{"compound": "Ce2MnCuSi4", "space_group": "Amm2", "method": "MS-B86bl", "computed bandgap [eV]": 0.00}
{"compound": "PtEu", "space_group": "P63/mmc", "method": "DFT-LDA", "computed bandgap [eV]": 0.00}
{"compound": "RbFeO6I", "space_group": "P312", "method": "SCAN", "computed bandgap [eV]": 0.99}
{"compound": "Sr3Sb2O4Te2", "space_group": "R-3m", "method": "TASK", "computed bandgap [eV]": 1.82}
{"compound": "PbRbTe2", "space_group": "I4/mcm", "method": "HSE06 hybrid DFT", "computed bandgap [eV]": 0.00}
{"compound": "monoclinic Cu2SiS3", "method": "HSE12", "computed bandgap [eV]": 2.93, "expt.": "band gap = 2.56 eV (powder)"}
{"compound": "Ga4Nb3", "space_group": "Immm", "method": "HSE06 hybrid DFT", "computed bandgap [eV]": 0.00}
{"compound": "PdCs2Se2", "space_group": "Immm", "method": "DFT (PBEsol)", "computed bandgap [eV]": 0.81}